As measured, Nb3Ir (Pm-3n) has a volume of 16.92 Å³/atom (diffraction). According to r²SCAN, A15 Nb3Ir has a volume of 17 Å3/atom. At the r2SCAN+rVV10 level, Sc3InSe4 [P4/mmm] shows a formation energy per atom of -1.4 eV atom⁻¹. As measured, BaFe2O4 (Cmc21) has a density of 4.806 g/cm³ (orthorhombic, X-ray density, XRD Rietveld refinement). According to r2SCAN+U, barium monoferrite [Cmc21] has a mass density of 4.77 g cm⁻³ and a formation energy with respect to competing phases of -24 meV per atom. According to PBEsol+DMFT at 600 K with a fixed double counting, paramagnetic, NiPd2CuAu4 [P4/mmm] (double counting: fixed, bands: pbesol, kelvin: 600) has a DMFT bandgap E_g in the PM phase of 0.0 eV, a DMFT mass enhancement of 1.80, a DMFT electronic specific heat coefficient per formula unit of 12.6 mJ/(mol K²), a largest long-lived local moment along one axis in paramagnetic DMFT of 0.51 Bohr magnetons and a maximum instantaneous local moment along a single axis (DMFT) of 1.01 Bohr magnetons. At the r2SCAN+rVV10 level, Co3RhBi4 [P-3m1] shows a total magnetic moment per atom of 0.6 μB per atom. According to r2SCAN+rVV10, Pt3P7 [P21/c] has a total magnetic moment per atom of 0.0 μB per atom. According to r²SCAN, K3BN2 [P21/c] (no spin) has a mass density of 2.23 g cm⁻³ and an E_coh per atom of 3.62 eV atom⁻¹. At the r²SCAN level, the (11-20) facet of gurimite (barium orthovanadate) shows a γ_surf of 0.7 J/m².